DFT results

Within DFT (PBE), M-type lutetium tantalate (under biaxial strain of -1% in the (010) plane) is found to have a longest distance from Lu to its first shell of neighbours of 2.433 Å and a strain normal to the (010) plane of 0.769 %.
WRhCo2 in P4/mmm (on the lattice of TaRhCo2) was studied in DFT (PBE), where its density of states within about 0.2 eV of the Fermi level equals 0.611 states/eV per atom, its mean Fermi velocity equals 2.895 10⁵ m/s, its spin polarisation near the Fermi level equals -21.62 %, its largest spin moment on one atom equals 0.464 μB, its Drude plasma energy (mean over directions) equals 3.828 eV and its Drude plasma energy (in the basal plane) equals 3.721 eV.
monoclinic ordered MoSe<sub>0.75</sub>Te<sub>1.25</sub> in Pm was studied in rev-vdW-DF2 (remark: doubtful), where its mean electron effective mass equals 0.52 electron masses.
A freestanding sheet of MoSeTe was studied in HSE06 hybrid DFT (remark: doubtful), where its electron affinity equals 3.21 eV.
λ-lanthanum borate (at p = 1.5 GPa) was studied in DFT (PBEsol) (remark: without LO-TO splitting), where its highest zone-center phonon frequency equals 1367 cm⁻¹.
Within SevenNet-0 (machine-learned potential), Ba2NaRuO6 in Fm-3m is found to have a bulk modulus of 77 GPa.
Within DFT (PBEsol), trigonal Br<sub>2</sub>ClK<sub>3</sub> in P3m1 (P3m1 site ordering, fraction of unlike pairs = 31%) is found to have an energy relative to the P-6m2 order with 38% unlike pairs of 0.689 meV/atom.
Within DFT (PBEsol), LaP3O9 in C2221 is found to have a volume of 13.9 Å³ per atom. Measurements on it find a volume of 13.90 Å³/atom (diffraction).
MnCoC2O6 in R-3 was studied in PET-OMat-S (machine-learned potential) (remark: not the ground state), where its lowest optical phonon at the zone centre (negative if imaginary) equals 171.0 cm⁻¹.
Within DFT (PBEsol), monoclinic TaAs<sub>2</sub> (tantalum diarsenide) in C2/m (under biaxial strain of -0.8% in the (010) plane) (remark: without LO-TO splitting) is found to have a highest zone-center phonon frequency of 292 cm⁻¹. Experimentally, TaAs2 (C2/m) has a highest zone-centre phonon of 286 cm⁻¹ (by Raman scattering, on a single crystal).
Within r2SCAN meta-GGA, CuPt-ordered InP<sub>0.5</sub>As<sub>0.5</sub> in R3m is found to have a volume of 27.0 Å³ per atom.
GaAl2P3 in I-4m2 was studied in PET-OMat-S (machine-learned potential), where its elastic constant C44 equals 61.39 GPa.
Within r2SCAN meta-GGA, rhombohedral Cu<sub>2</sub>GaSr in R-3m is found to have a volume of 20.8 Å³ per atom. Measurements on Cu2GaSr (R-3m) find a volume of 20.96 Å³/atom (diffraction).
monoclinic B<sub>2</sub>NSb in Cm was studied in HSEsol, where its calculated band gap equals 0.00 eV.
Within DFT (PBEsol), orthorhombic HfO<sub>8</sub>SnZr<sub>2</sub> in Amm2 is found to have a longest distance from Sn to its first shell of neighbours of 2.070 Å.
Sr2ZrRuO6 in P4/mmm was studied in DFT (PBEsol) (remark: doubtful), where its net magnetic moment equals 0.05 μB per atom.